Simulation summary

Calculations on monoclinic ordered CaZr₀.₅Ti₀.₅O₃ in P2₁/c, No. 14 with DFT-r2SCAN yield a V/N of 12.0 A^3/atom.

With HSE06+D3, we obtain for orthorhombic BaZn₂As₂ in Pnma, No. 62 a V/N of 22.1 A^3/atom. In experiments on it, the volume is 23.19 Å³/atom (diffraction).

Calculations on orthorhombic Nb₂VO₄ in Pnnm, No. 58 with r2SCAN+U yield a V/N of 11.5 A^3/atom.

Calculations on orthorhombic Be₂GeO₄ in Pnnm, No. 58 with DFT-r2SCAN yield a V/N of 8.0 A^3/atom.